NdCo4B4 (P42/n): theory against experiment

Lattice constant a. Measurements give 7.05 Å (298 K), 7.07 Å (diffraction) and 7.06 Å (298 K). Calculations give 7.055 Å with GGA-PBE.

Volume. In the lab it is 10.61 Å³/atom (diffraction). Calculations give 10.36 Å³/atom with r2SCAN meta-GGA, 10.24 Å³/atom with r2SCAN+rVV10 and 10.49 Å³/atom with GGA-PBE.

Lattice constant c. Experiment gives 3.795 Å (298 K) and 3.822 Å (298 K). Calculations give 3.795 Å with GGA-PBE.